PET-MAD-S 1.6 (machine-learned potential) predicts that SrPbMgH6 (P3m1) (on the lattice of BaSrMgH6) has a B<sub>0</sub> of 24 GPa. r²SCAN+rVV10 predicts that Ge<sub>2</sub>SbTe<sub>2</sub>Se (Pm) has a mean atomic volume of 28.7 Å³ per atom. rev-vdW-DF2 predicts that mercurous iodide (I4/mmm) (external pressure of 2 GPa) has a m<sub>e</sub>* of 0.15 mₑ. HSE06 predicts that CuSb (P2<sub>1</sub>/m) (external pressure of 8 GPa) has a N(E) within ~0.2 eV of E<sub>F</sub> of 0.306 states/eV per atom and an average Fermi velocity of 12.11 10⁵ m/s. PBEsol predicts that BaCaAl2O5 (Cm) has a lowest photon energy hν with α ≥ 10 μm⁻¹ of 4.252 eV, a spectral reflectance at 589 nm of 11.90 %, a refractive index at a wavelength of 589 nm of 2.053, a 589 nm extinction coefficient of 0.000, a refractive index at a wavelength of 193 nm of 2.528 and a 193 nm extinction coefficient of 0.583. LDA gives FeCo<sub>10</sub>Ni (Pmm2) a N(E) within ~0.4 eV of E<sub>F</sub> of 1.270 states/eV per atom, a spin polarization near E<sub>F</sub> of -21.59 % and a max. atomic spin moment m<sub>s</sub> of 2.136 μ_B. HSE06 predicts that Ta<sub>2</sub>Co<sub>3</sub>Al<sub>3</sub> (P4mm) has a N(E) within ~0.2 eV of E<sub>F</sub> of 0.352 states/eV per atom. AM05 gives B1 cadmium selenide (under uniaxial strain of +0.75% in the [001] direction) a N(E) within ~0.2 eV of E<sub>F</sub> of 0.312 states/eV per atom, an average Fermi velocity of 4.079 10⁵ m/s, an E<sub>strain</sub> of 0.246 meV per atom and a stress along the uniaxial loading direction (positive for tension) of 0.626 GPa. HSE06 gives CoPd4Ni2Fe (P4mm) a N(E) within ~0.2 eV of E<sub>F</sub> of 0.415 states/eV per atom, a spin polarization near E<sub>F</sub> of -54.17 % and a max. atomic spin moment m<sub>s</sub> of 3.441 μ_B. PBEsol gives MnAg<sub>2</sub> (C2/m) (under biaxial strain of +0.5% in the (010) plane) a cell parameter a of 9.044 Å, a cell parameter along the b axis of 3.901 Å, a lattice parameter c of 5.687 Å, a density of 9.447 g/cm3, a mean nearest-neighbour distance of 2.763 Å and a shortest center-to-vertex distance in the Ag coordination polyhedron of 2.785 Å. rVV10 gives C<sub>4</sub>H<sub>10</sub>Cl<sub>2</sub>N<sub>10</sub>Zn (C2/c) a mean atomic volume of 10.8 Å³ per atom. In the lab, it shows a volume of 11.06 Å³/atom (120 K, diffraction). HSE06 gives Fe7Ni (I4/mmm) a N(E) within ~0.2 eV of E<sub>F</sub> of 0.299 states/eV per atom, a spin polarization near E<sub>F</sub> of -26.99 % and a max. atomic spin moment m<sub>s</sub> of 3.038 μ_B. HSE06 gives Ti<sub>3</sub>C<sub>2</sub>As (P6<sub>3</sub>/mmc) (under biaxial strain of -2% in the (10-10) plane) a mean atomic volume of 11.7 Å³ per atom. rVV10 gives Si2H4O2SSe (Pc) (at 1 GPa) a directional harmonic mean hole mass ⟨1/m<sub>h</sub>*⟩⁻¹ of 4.027 mₑ. AM05 gives TiCr2NbO8 (C222) (on the lattice of TiV2NbO8) a magnetic moment of 0.42 μB/atom. TM predicts that FePd<sub>3</sub>Au (Cmcm) has a magnetic moment of 0.82 μB/atom. r²SCAN+D3(BJ) predicts that MgHfO3 (P4mm) has a mean atomic volume of 13.4 Å³ per atom. PBEsol predicts that BaNa2GeSSe3 (Cm) has a mean atomic volume of 25.7 Å³ per atom. PBEsol predicts that Co<sub>2</sub>Pt<sub>2</sub>NiAl<sub>5</sub> (Amm2) (under uniaxial strain of +1.2% in the [010] direction) has a cell parameter a of 2.882 Å, a cell parameter along the b axis of 4.202 Å, a lattice parameter c of 20.97 Å, a density of 9.176 g/cm3, a mean nearest-neighbour distance of 2.468 Å and a shortest center-to-vertex distance in the Pt coordination polyhedron of 2.550 Å. LDA predicts that CaAgZnSi2 (I-4m2) has a mean atomic volume of 17.4 Å³ per atom. PBEsol gives BaMgAg2Al (I-4m2) (+1% uniaxial strain along [110]) a N(E) within ~0.2 eV of E<sub>F</sub> of 0.567 states/eV per atom, an E<sub>strain</sub> of 0.242 meV per atom and a stress along the uniaxial loading direction (positive for tension) of 0.313 GPa. r2SCAN gives ScTlS2 (R-3m) a m<sub>e</sub>* of 0.82 mₑ. PBEsol gives a 2D sheet of VPtSe2Te2 a N(E) within ~0.2 eV of E<sub>F</sub> of 0.554 states/eV per atom, a spin polarization near E<sub>F</sub> of 43.60 % and a max. atomic spin moment m<sub>s</sub> of 0.751 μ_B. MACE-MPA-0 (machine-learned potential) predicts that ZrTaAu<sub>8</sub> (P4/m) has a lowest q = 0 optical phonon frequency ν<sub>opt</sub> (minus sign if imaginary) of 54.34 1/cm. r2SCAN gives manganese aluminum (Pm-3m) (under uniaxial strain of +0.75% in the [111] direction) a magnetic moment of 1.59 μB/atom. PBEsol+DMFT predicts that Co<sub>3</sub>Al<sub>2</sub> (R-3m) (under uniaxial strain of -0.8% in the [0001] direction) has a calculated bandgap energy of 0.00 eV. PBEsol gives MgCdHg<sub>2</sub>Se<sub>4</sub> (Pmm2) a mean atomic volume of 28.1 Å³ per atom. r2SCAN predicts that In<sub>6</sub>P<sub>3</sub>BiSb<sub>2</sub> (P3m1) has a mean atomic volume of 30.8 Å³ per atom. PBEsol+DMFT gives Hf<sub>3</sub>Zr<sub>3</sub>Ru<sub>4</sub>Ir<sub>2</sub> (P4/mmm) a maximum PM-phase persistent d-shell moment of 0.085 μ_B, a largest unscreened (instantaneous) d-shell local moment of 1.472 μ_B and a quasiparticle mass renormalization of 1.065. MACE-MPA-0 (machine-learned potential) gives ZnGeO3 (Cmcm) a formation energy per atom of -1.54 eV/atom. PBEsol gives YTaBi<sub>2</sub>O<sub>8</sub> (Immm) a B<sub>0</sub> of 151 GPa. r²SCAN+D3(BJ) predicts that InHSe (P-1) has a mean atomic volume of 24.5 Å³ per atom.